Simulation summary

formula	symmetry	case	experiment	theory	result
cubic VKNa$_{2}$F$_{6}$	Fm-3m, #225	-	-	GGA-PBEsol	density of states within about 0.2 eV of the Fermi energy 0.748 states/eV per atom; spin polarization around the Fermi energy 100 %; maximum atom-resolved spin moment 1.801 μB
orthorhombic V$_{2}$ZrHfSi$_{4}$	Pmm2, #25	-	-	GGA-PBE	density of states within about 0.2 eV of the Fermi energy 0.494 states/eV per atom
tetragonal Ag$_{2}$LiCsCl$_{6}$	I-4m2, #119	pressure: 1.5 GPa	-	vdW-DF-cx	density of states within about 0.2 eV of the Fermi energy 0.244 states/eV per atom
tetragonal MoCuKN$_{2}$	P-4m2, #115	-	-	GGA-PBE	density of states within about 0.2 eV of the Fermi energy 0.583 states/eV per atom
SiC	P63/mmc	-	-	DFT-LDA	density of states within about 0.2 eV of the Fermi energy 0.108 states/eV per atom; energy per atom referenced to form 1 in space group P63mc 725.1 meV/atom
orthorhombic Mo$_{2}$TiZrSi$_{4}$	Pmm2, #25	-	-	GGA-PBE	density of states within about 0.2 eV of the Fermi energy 0.570 states/eV per atom
hexagonal Bi$_{2}$Tl	P6/mmm, #191	-	-	GGA-PBE	density of states within about 0.2 eV of the Fermi energy 0.496 states/eV per atom; ⟨v$_{F}$⟩ 10.10 10⁵ m/s; shear modulus (VRH average) 12.93 GPa; Young's modulus E in the Hill approximation 35.03 GPa; second-order elastic constant C$_{11}$ 65.94 GPa; second-order elastic constant C$_{12}$ 48.35 GPa
cubic FeNi	Pm-3m, #221	-	FeNi (alloy, Fm-3m): ordered moment = 2.6 μB (for Fe, neutron diffuse scattering)	GGA-PBEsol	density of states within about 0.2 eV of the Fermi energy 1.570 states/eV per atom; ⟨v$_{F}$⟩ 2.418 10⁵ m/s; spin polarization around the Fermi energy -81.51 %; maximum atom-resolved spin moment 2.692 μB; total energy with respect to the CuPt structure type 92.58 meV/atom
beta′-ZnCu	-	-	shear modulus = 36.9 GPa (298 K, Hill average of single-crystal elastic constants, ultrasonic), C11 = 129.1 GPa (bcc, single crystal, ordered), C12 = 109.7 GPa (298 K, adiabatic), C44 = 82.4 GPa (298 K, adiabatic); ZnCu (bcc): Young's modulus = 98.067 GPa (polycrystal)	DFT-LDA	density of states within about 0.2 eV of the Fermi energy 0.237 states/eV per atom; shear modulus (VRH average) 40.71 GPa; Young's modulus E in the Hill approximation 112.2 GPa; second-order elastic constant C$_{11}$ 162.0 GPa; second-order elastic constant C$_{12}$ 148.2 GPa; second-order elastic constant C$_{44}$ 105.0 GPa
tetragonal perovskite NbSrO$_{3}$	I4/mcm, #140	pressure: 5 GPa	-	RPBE	density of states within about 0.2 eV of the Fermi energy 0.253 states/eV per atom
ScTaB4	Pmmm	-1.5% biaxial strain in the (001) plane, other dimensions held	-	GGA-PBE	density of states within about 0.2 eV of the Fermi energy 0.112 states/eV per atom; elastic strain energy 9.115 meV/atom; avg. in-plane stress (+ = tension) -10.48 GPa
Ta2IrCo5	Amm2	-2.4% biaxial strain in the (010) plane	-	GGA-PBE	density of states within about 0.2 eV of the Fermi energy 0.871 states/eV per atom